DFT results

Within DFT (PBE), CsBC2O6 (C2) is found to have a heat of formation of -1.7 eV atom⁻¹.

YMgB8 (Pmc21) was studied in r2SCAN meta-GGA, where its G equals 94 GPa and its Young's modulus of elasticity equals 237 GPa.

B3O3N (R32) was studied in r2SCAN meta-GGA, where its theoretical VBM–CBM gap equals 5.0 eV.

CsTa3O6(SeO3)2 (P-3m1) was studied in HSE06 hybrid DFT, where its theoretical VBM–CBM gap equals 4.2 eV.

U4FeSi3 (I4/mcm) was studied in r2SCAN meta-GGA, where its density equals 12.10 g/cc, its E_coh equals 5.39 eV atom⁻¹ and its N(EF) equals 0.79 per eV per atom.

K2Ag (P6/mmm) was studied in DFT (PBE), where its magnetization M equals 0.0 μB/atom.

Within DFT (PBE), Y2O3 (R-3c) (compare: structure) is found to have a PBE-optimized volume of 14.78 Å³/atom and a ΔEf (PBE) of -3.525 eV atom⁻¹. As measured, Y2O3 (C-type, Ia-3) has a formation enthalpy of -1905 kJ/mol. As measured, Y2O3 (Ia-3) has a volume of 15.07 Å³/atom (298 K, diffraction).

YbMoO4Cl (C2/m) was studied in r2SCAN meta-GGA, where its magnetization M equals 0.1 μB/atom.

Within r²SCAN+rVV10, ordered Cs0.5Li0.5MnAs (P4/nmm) is found to have a mean atomic volume of 23 Å³/atom.

Within r²SCAN+rVV10, AgNbCl6 (R-3) is found to have a magnetization M of 0.0 μB/atom.

P8Se12 (P-1) was studied in r²SCAN+D4, where its theoretical minimum direct energy gap equals 1.55 eV.

Within r²SCAN+rVV10, CsVOF3 (P4mm) is found to have a heat of formation of -3.1 eV atom⁻¹.

Within DFT (PBE), ErTi3Bi4 (Fmmm) is found to have a mean atomic volume of 24 Å³/atom.

CuCoTe4 (P21/c) was studied in r²SCAN+rVV10, where its theoretical VBM–CBM gap equals 0.0 eV.

SrCm2O4 (Cmcm) was studied in HSE06 hybrid DFT, where its theoretical minimum direct energy gap equals 3.69 eV.

RbNaFe2O4 (Pc) was studied in r2SCAN meta-GGA, where its mean atomic volume equals 15 Å³/atom.

Within r2SCAN meta-GGA, HfFe4Co (F-43m) is found to have a density of 9.66 g/cc, an E_coh of 5.02 eV atom⁻¹ and a N(EF) of 0.794 per eV per atom.

Within r2SCAN meta-GGA, Gd3CuO6 (P-1) is found to have a heat of formation of -3.0 eV atom⁻¹.

BaMn2O3 (Immm) was studied in r2SCAN meta-GGA, where its spin polarisation of the current along its most favourable direction equals 0.0 %, its largest altermagnetic band splitting equals 0.00 eV and its mean altermagnetic band splitting equals 0.000 eV.

Sc2(SO4)3 (R-3c) was studied in an optimally tuned hybrid (PBE-based), where its offset of the lowest direct gap above the band gap, calculated with the optimally tuned hybrid equals 0.06 eV, its SR exact-exchange weight from optimal tuning equals 39.8 % and its Wannier spread Ω of the orbital used for tuning equals 3.02 Å².

Within r²SCAN+rVV10, La5SbSe4 (I4/mmm) (element: F) is found to have a theoretical bandgap of the F-filled structure of 0.00 eV.

V2NiC2 (I4/mmm) was studied in r2SCAN meta-GGA, where its magnetization M equals 0.0 μB/atom.

PdBrCl (C2) was studied in r²SCAN+rVV10, where its density equals 4.91 g/cc, its energy relative to the most stable decomposition products equals 28 meV per atom and its E_coh equals 2.94 eV atom⁻¹.

ZnBe2O3 (Cmc21) was studied in DD-r²SCANH with spin-orbit coupling, where its theoretical VBM–CBM gap equals 7.4 eV.

Within r²SCAN+rVV10, CuGaSnSe4 (I-4) is found to have a density of 5.45 g/cc, an energy relative to the most stable decomposition products of 13 meV per atom and an E_coh of 3.56 eV atom⁻¹. Measurements on CuGaSnSe4 (tetragonal) find a density of 5.42 g/cm³ (calculated from X-ray cell).

Within HSE06 hybrid DFT, MgGa2Se4 (I-4) is found to have a theoretical minimum direct energy gap of 2.78 eV. When it is measured, the band gap is 2.96 eV (defect chalcopyrite-like, tetragonal, powder, 300 K, UV-Vis-NIR diffuse reflectance).

Within r²SCAN+D4, SiOCl2 (C2/m) is found to have a mean atomic volume of 25 Å³/atom.

LaPtSi2 (Cmcm) was studied in r2SCAN meta-GGA, where its mean atomic volume equals 20 Å³/atom.

Within r2SCAN meta-GGA, Hf5Ni4Rh2As6 (P1) is found to have a mean atomic volume of 18 Å³/atom.

hexagonal BaZrSe3 (P63/mmc) was studied in DFT (PBE), where its magnetization M equals 0.0 μB/atom.

Within DFT (PBE), EuPtSi (P-6m2) is found to have a theoretical VBM–CBM gap of 0.0 eV.

Within r2SCAN meta-GGA, CsAgCuF6 (C2/c) is found to have a maximum local moment m_max of 1.11 μ_B and a magnetisation μ0M of 0.00 T.